Calculated properties

Calculations on YRu₃AlSb (space group P6̄m2) with HSEsol yield a computed energy gap of 0.00 eV.
With HSE06+D3(BJ), we obtain for Ti₃Se₂Te₄ (space group P3̄m1) a computed energy gap of 0.00 eV.
In the lab, RbCdCO3F (P-6m2) shows an optical gap of 5.05 eV (powder, diffuse reflectance). Calculations on RbCdCO₃F (space group P6̄m2) with HSE06@PBE yield a computed energy gap of 3.51 eV.
With LAK, we obtain for CrRh (space group Pmma) (strained +3.6% in shear between [010] and [001]) a computed energy gap of 0.00 eV.
With r²SCAN, we obtain for Hf₃InO (space group Cmcm) (+3% isotropic strain within the (001) plane) a computed energy gap of 0.00 eV.
With OFR2, we obtain for Zr₂Ti₂Ru₃N₇ (space group R3m) (-1.5% isotropic strain within the (0001) plane) a computed energy gap of 0.00 eV.
Calculations on MgMnAu₄Zn₂ (space group P4/mmm) with GGA-PBEsol yield a computed energy gap of 0.00 eV.
Measurements on CsO3I (R3m) find a band gap of 4.2 eV (powder). With r²SCAN, we obtain for CsO3I (space group R3m) (remark: doubtful) a computed energy gap of 3.46 eV.
With HSE, we obtain for CoNi₂Cu₃Al₆ (space group Pm) a computed energy gap of 0.00 eV.
In experiments on unstrained MgTe (phase not stated), the band gap is 3.6 eV. Calculations on B8 MgTe (+1.5% isotropic strain within the (0001) plane) with TPSS yield a computed energy gap of 0.98 eV.
Calculations on Co₆Fe₃Al₂In (space group Immm) with HSE yield a computed energy gap of 0.00 eV.
Calculations on ordered Ta₁.₇₅Nb₀.₂₅Au (space group I4mm) with HISS yield a computed energy gap of 0.00 eV.
Calculations on CsKLaBiS₄ (space group P2/m) (at the lattice parameters of CsKLaBiSe₄) with sX-LDA yield a computed energy gap of 2.09 eV.
Calculations on InGeP (space group P63mc) (on the lattice of NaGeP) with HSE yield a computed energy gap of 0.00 eV.
Calculations on C₆H₃I₃ (space group P2₁2₁2₁) with mTASK yield a computed energy gap of 4.27 eV.
With HSEsol, we obtain for La₄RuNi₃ (space group Pmm2) (at the lattice parameters of La₄RuAu₃) a computed energy gap of 0.00 eV.
With HSE06+D3(BJ), we obtain for C₃Se₂ (space group Cmce) a computed energy gap of 1.90 eV.
Calculations on BaAu₂P₄ (space group Fddd) (under an applied pressure of 2 GPa) with HSE yield a computed energy gap of 0.71 eV.
Calculations on ordered Ta₀.₈Nb₀.₂Mo (space group P4/mmm) (strained +2.25% in shear between [100] and [001]) with r²SCAN yield a computed energy gap of 0.00 eV.
With TM, we obtain for In₆Al₂O (space group Fm3̄m) (at the lattice parameters of Y₆Al₂O) a computed energy gap of 0.00 eV.
With LDA, we obtain for Cd₃SbBr₃ (space group Pm3̄m) a computed energy gap of 0.00 eV.
With TM, we obtain for C₈H₆S₂ (space group P2₁/c) a computed energy gap of 2.59 eV.
With GGA-PBEsol, we obtain for ordered Ga₀.₅Al₀.₅P₀.₅Sb₀.₅ (space group P3m1) (strained +2.25% in shear between [0001] and [112̄0]) a computed energy gap of 0.00 eV.
With SOGGA, we obtain for Rb₂I₃BrF₂ (space group Cmcm) (Amm2 configuration, 50% heteroatomic pairs) a computed energy gap of 1.18 eV.
With HSE06+D3(BJ), we obtain for PNO₂H₆ (space group C2/m) a computed energy gap of 0.00 eV.
With HSE03, we obtain for TiSiC₂ (space group P6₃mc) (-1.5% [112̄0] uniaxial strain) a computed energy gap of 1.65 eV.
With HSE, we obtain for ordered Cu₂ZnSn₀.₅Ge₀.₅Se₄ (space group C2) (under an applied pressure of 0.5 GPa) a computed energy gap of 1.03 eV.
Calculations on PdPt₇Sn (space group Imm2) with r²SCAN yield a computed energy gap of 0.00 eV.
With HSE06+D3(BJ), we obtain for C₃₄H₄₂N₆NiS₄ (space group P1̄) (under an applied pressure of 0.5 GPa) a computed energy gap of 1.28 eV.
Experiment gives unstrained Pd2As (phase not stated) a band gap of 0 eV (a metal, no gap). With GGA-PBEsol, we obtain for Pd₂As (space group Cmc2₁) (-2.4% isotropic strain within the (001) plane) a computed energy gap of 0.00 eV.
Calculations on In3Ga4AlAs8 (space group Pm) (+2% biaxial strain in the (010) plane) with LDA yield a computed energy gap of 0.00 eV.
Calculations on ordered La₂Ni₃AuSi₀.₅Ge₃.₅ (space group I4̄2m) with TM yield a computed energy gap of 0.00 eV.